Crystal  Symmetry  Case  Theory  Remark  Result  experiment
In2VTe4  P-3m1, trigonal  -  r2SCAN+rVV10  -  energy barrier for interlayer sliding 1.57 meV Å⁻²; sliding barrier ΔE_slide (larger value if there are two inequivalent gaps) 1.57 meV Å⁻²  -
BaPd2Zn2  Fddd  -  r2SCAN  -  atomic volume 22.4 Å³ per atom  -
ordered CdSn0.5Si0.5P2  I-4, tetragonal  -  r2SCAN  -  incompressibility 73 GPa  -
IrZn7Ge8As12P4  P1, triclinic  -  r2SCAN  -  calculated electronic band gap 0.00 eV  -
Mg24Zn7MoTe32  P-42m  -  r2SCAN+rVV10  the magnetic order is undecided  magnetic moment 0.06 μ_B/atom  -
Cu2MgSiSe4  Pmn21  -  r2SCAN+rVV10  -  atomic volume 21.7 Å³ per atom  volume 21.98 Å³/atom (293 K, diffraction)
Pb3ZrTi2O9  Pmm2  Mn on Zr's site  the study of a defect (r2SCAN, along one configuration coordinate)  -  FWHM of the defect emission band at 300 K 0.67 eV; Huang-Rhys factor of the defect 17.8  -
Mg2Ni2Ta2O9  P-3c1  -  r2SCAN+U  -  calculated density 6.97 g cm⁻³; decomposition energy ΔEd (compound minus competing phases) 20 meV atom⁻¹  -
cubic ScB12  -  face: (1 0 0)  a learned potential, on slabs that it relaxed and DFT didn't  -  mean surface energy γ of the equilibrium morphology (slabs relaxed by ML force field, not by DFT) 3.08 J/m2; surface area share of the dominant form in the equilibrium morphology (slabs relaxed by ML potential, not DFT) 39 %; Wulff shape flatness (MLIP-relaxed slabs, no DFT relaxation) 1; equilibrium crystal shape (ECS) elongation from MLFF-relaxed slabs without DFT relaxation 1; sphericity of the equilibrium crystal shape from slabs relaxed with a machine-learning potential rather than DFT 0.97; {100} contribution to the surface area of the equilibrium crystal shape (ECS), from slabs optimized with an ML potential rather than DFT 0.00 %  -
PuNiIn5  P4/mmm  -  r2SCAN  -  atomic volume 22.5 Å³ per atom  -
Zr3ZnN  Cmcm  (010) surface  PBEsol  -  work function φ 3.94 eV  -
ordered Mg0.25Cd0.75Te  P-43m, cubic  As on the Te site (As_{Te})  the study of a defect (r2SCAN+rVV10, along one configuration coordinate)  -  FWHM of the defect emission band at 300 K 0.32 eV; Huang-Rhys factor of the defect 16.2  -
LiSnN  P63mc  -  HSE06+D3  -  enthalpy of formation -0.28 eV atom⁻¹  -
stannite Cu2ZnSiTe4  I-42m  temperature: 300, doping: 20  scattering in proportion to the density of states in r2SCAN with spin-orbit coupling  -  Seebeck coefficient α with DOS-proportional scattering at an n-type carrier density of 10²⁰ cm⁻³ and 300 K -25 μV/K; thermoelectric power for 10²⁰ holes/cm³ at 300 K in the DOS scattering model 48 μV/K  -
SiTe3  Pnma, orthorhombic  -  HSE06  -  calculated electronic band gap 0.51 eV  -
CaGdAl4  F-43m, cubic  -  r2SCAN  -  calculated electronic band gap 0.00 eV  -